Calculated properties

crystal & space group & case & lab value & method & result \\
\hline
LuPt2In & C2/m & - & - & r2SCAN meta-GGA & elastic shear modulus 23 GPa; elastic modulus (E) 64 GPa \\
titanium aluminum nitride (Ti$_{3}$AlN) & Cmcm, no. 63 & - & - & r2SCAN meta-GGA & elastic shear modulus 110 GPa; elastic modulus (E) 268 GPa \\
TbMgCu & P-62m & - & - & DFT (PBE) & elastic shear modulus 19 GPa; elastic modulus (E) 53 GPa \\
Rb$_{2}$VO$_{2}$(AsO$_{4}$) & P2$_{1}$, no. 4 & - & - & r2SCAN meta-GGA & elastic shear modulus 10 GPa; elastic modulus (E) 26 GPa \\
strontium iridium tin arsenide (SrIr$_{2}$SnAs) & P4/nmm, no. 129 & - & - & r2SCAN meta-GGA & elastic shear modulus 45 GPa; elastic modulus (E) 121 GPa \\
potassium sodium indium arsenide (K$_{2}$NaInAs$_{2}$) & Ibam, no. 72 & - & - & r2SCAN+rVV10 & elastic shear modulus 15 GPa; elastic modulus (E) 37 GPa \\
vanadium beryllium carbide (VBeC) & P4/nmm, no. 129 & - & - & DFT (PBE) & elastic shear modulus 181 GPa; elastic modulus (E) 439 GPa \\
NaOH & R$\bar{3}$, no. 148 & - & - & DFT (PBE) & elastic shear modulus 3.5 GPa; elastic modulus (E) 10 GPa \\
HfPd & Pm-3m & - & - & DFT (PBE) & elastic shear modulus 26 GPa; elastic modulus (E) 75 GPa \\
beta-Ga$_{2}$O$_{3}$ & C2/m, no. 12 & - & shear modulus 79.9 GPa (single crystal, resonant ultrasound spectroscopy), Young's modulus 261 GPa (β, single crystal, nanomechanical resonators) & r2SCAN+rVV10 & elastic shear modulus 80 GPa; elastic modulus (E) 210 GPa \\
WAlB & Cmcm & - & - & r2SCAN meta-GGA & elastic shear modulus 161 GPa; elastic modulus (E) 395 GPa \\
In2Po2Te & Cc & - & - & r2SCAN+rVV10 & elastic shear modulus 12 GPa; elastic modulus (E) 31 GPa \\
ScBC & P6$_{3}$/mmc, no. 194 & - & - & DFT (PBE) & elastic shear modulus 213 GPa; elastic modulus (E) 485 GPa \\
Pt4AgHg3 & I4/mmm & - & - & r2SCAN meta-GGA & elastic shear modulus 37 GPa; elastic modulus (E) 104 GPa \\
sodium manganese chromium oxide (NaMn$_{2}$CrO$_{6}$) & Cm, no. 8 & - & - & r2SCAN+rVV10 & elastic shear modulus 37 GPa; elastic modulus (E) 95 GPa \\
Lu-Pd-Pb compound Lu$_{2}$Pd$_{2}$Pb & P4/mbm, no. 127 & - & - & r2SCAN meta-GGA & elastic shear modulus 31.2 GPa; elastic modulus (E) 84.4 GPa \\
praseodymium tungsten boride (PrW$_{2}$B$_{6}$) & Immm, no. 71 & - & - & DFT (PBE) & elastic shear modulus 165 GPa; elastic modulus (E) 404 GPa \\
BaPt3Ga4 & P4/mmm & no spin & - & r2SCAN meta-GGA & elastic shear modulus 24 GPa; elastic modulus (E) 66 GPa \\
chromium gallium nitride (Cr$_{3}$GaN) & P$\bar{4}$m2, no. 115 & - & - & r2SCAN meta-GGA & elastic shear modulus 67.7 GPa; elastic modulus (E) 173 GPa \\
Si$_{3}$B$_{18}$As$_{8}$Se & P321, no. 150 & - & - & r2SCAN+rVV10 & elastic shear modulus 45 GPa; elastic modulus (E) 109 GPa \\
Os2WAl & Fm-3m & - & - & r2SCAN meta-GGA & elastic shear modulus 104 GPa; elastic modulus (E) 280 GPa \\
Hf-Mo-Re compound Hf$_{2}$Mo$_{3}$Re & P6$_{3}$/mmc, no. 194 & - & - & r2SCAN meta-GGA & elastic shear modulus 68.1 GPa \\
Zn2NI & Pnma & - & - & r2SCAN+rVV10 & elastic shear modulus 25 GPa; elastic modulus (E) 68 GPa \\
HfPt3 & P63/mmc & - & - & r2SCAN meta-GGA & elastic shear modulus 100.7 GPa; elastic modulus (E) 266 GPa \\